| Crystal | Space group | Case | Theory | Remark | Result | lab value |
|---|---|---|---|---|---|---|
| Sc4InAl3N8 | R3m | - | PET-MAD-S 1.6 (machine-learned potential) | - | min. optical phonon freq. at Γ (imag. as negative) 77.90 cm^-1; mean κ_lat (T = 300 K) 8.420 W/(m·K); basal-plane (⊥ c) lattice thermal conductivity at T = 300 K 8.981 W/(m·K); lattice contribution to the c-axis thermal conductivity at 300 K 7.299 W/(m·K); directionally averaged lattice thermal conductivity at 300 K without isotope scattering 8.423 W/(m·K) | - |
| Hf2Au3Zn | P4mm | - | MACE-MPA-0 (machine-learned potential) | without LO-TO splitting | highest optical phonon frequency at Γ 164 cm^-1 | - |
| In3GaSe2S2 | R3m | - | LDA | - | V/N 25.2 Å³ per atom | - |
| MgPbSn2Te4 | P2/m | biaxial ε∥ = +1.5%, (001) plane | PET-MAD-S 1.6 (machine-learned potential) | without LO-TO splitting | highest optical phonon frequency at Γ 161 cm^-1 | - |
| Nb2MoNi | P4/mmm | - | MACE-MPA-0 (machine-learned potential) | - | ΔHf -0.10 eV atom⁻¹ | - |
| VNbMo6 | P4/mmm | - | PBEsol | - | resistivity ρ at 300 K 5.8 μΩ·cm | - |
| beta-Li3N | - | - | r2SCAN | - | V/N 8.4 Å³ per atom | Li3N (P6/mmm): volume 11.36 Å³/atom (diffraction) |
| beta-Sn | - | uniaxial [001] strain of +0.5% | PET-MAD-S 1.6 (machine-learned potential) | - | min. optical phonon freq. at Γ (imag. as negative) 40.52 cm^-1 | - |
| EuLaZn3In | P3m1 | - | r2SCAN | - | total magnetic moment per atom 1.23 μB/atom | - |
| HfZr2MoN4 | P3m1 | - | LDA | - | N(E) within ~0.2 eV of EF 0.544 states/eV per atom | - |
| SrSnV2O8 | P-3m1 | biaxial ε∥ = -4.5%, (11-20) plane | PBEsol | without LO-TO splitting | highest optical phonon frequency at Γ 980 cm^-1 | - |
| AgRuAu2 | I-4m2 | - | r2SCAN | - | crystallographic density Dx 14.92 g cm⁻³; average nearest-neighbor distance ⟨dNN⟩ 2.852 Å; length of lattice vector a 4.129 Å; c lattice constant 7.872 Å; mean bond length between the Ag site and its 12 nearest neighbours 2.875 Å | - |
| LiCa2PO | P4/mmm | - | r2SCAN+D3(BJ) | - | electron effective mass m* 0.24 m_e | - |
| Cd2AlBiO6 | R3 | - | HSE06 | - | calculated VBM–CBM gap 2.32 eV | - |
| TiTe4 | P4/mcc | - | r2SCAN | - | N(E) within ~0.2 eV of EF 0.269 states/eV per atom; GH 22.24 GPa; VRH-averaged elastic modulus E 53.52 GPa; second-order elastic constant C11 77.60 GPa; second-order elastic constant C12 17.31 GPa; second-order elastic constant C13 4.03 GPa | - |
| Al8NP7 | P-4m2 | - | PET-OMat-S (machine-learned potential) | - | second-order elastic constant C44 63.49 GPa; ν (Hill average) 0.268; theoretical Vickers hardness (Hv, empirical model) 7.327 GPa; isotropic aggregate VP 7.966 km/s; speed of sound (shear waves, polycrystal) 4.486 km/s; Debye temperature (elastic) 554.6 K | - |
| delafossite ScCuO2 | R-3m | - | rigid-ion Morse (force field) | - | V/N 12.7 Å³ per atom | volume 12.75 Å³/atom (diffraction) |
| Hg6S2Te3Se | Cm | - | PBEsol | doubtful | V/N 30.4 Å³ per atom | - |
| W3TiC4 | Amm2 | - | r2SCAN | - | electron-phonon coupling strength λ 0.659; 300 K electron mean free path 2.715 nm | - |
| Mg5HgS2Se2Te2 | P1 | - | PET-OMAD-S (machine-learned potential) | without LO-TO splitting | highest optical phonon frequency at Γ 336 cm^-1 | - |
| PbHgS2 | P-3m1 | - | PET-OMAD-S (machine-learned potential) | - | V/N 23.2 Å³ per atom | - |
| Mg2Y2LuIn | P-3m1 | biaxial ε∥ = -1.5%, (0001) plane | r2SCAN+SOC | - | V/N 25.6 Å³ per atom | - |
| MgCd3S4 | P-43m | - | DD-PBE0 | - | calculated Eg^dir 2.974 eV | - |
| Mg2CdZnO4 | P-4m2 | uniaxial [001] strain of +1% | BLYP | - | V/N 13.7 Å³ per atom | - |
| TiMo3S6Te2 | P3m1 | biaxial ε∥ = +3%, (0001) plane | r2SCAN+D3(BJ) | without LO-TO splitting | highest optical phonon frequency at Γ 423 cm^-1 | - |
| BNbO4 | F-43m | - | HSE06+BSE | - | ground-state direct-exciton binding energy 2.292 eV; first bright exciton energy EX 4.240 eV; refractive index at λ = 589 nm from the Bethe–Salpeter equation 1.735 | - |
| Ag2CdI4 | I-42m | - | HISS | - | calculated VBM–CBM gap 3.40 eV | - |
| Nb4CN | P-3m1 | - | PBEsol | - | bulk modulus 243 GPa | - |
| Zr2TiCu | P42/mmc | - | HSE06 | - | calculated VBM–CBM gap 0.00 eV | - |
| Ga7PSb6 | I-4m2 | - | HSE06 | - | calculated Eg^dir 0.797 eV | - |
| Ta3Nb2N5 | P-6m2 | - | OFR2 | - | N(E) within ~0.2 eV of EF 0.055 states/eV per atom | - |
| BeZn4SeTe4 | R3m | - | PBEsol | - | electron effective mass m* 0.13 m_e | - |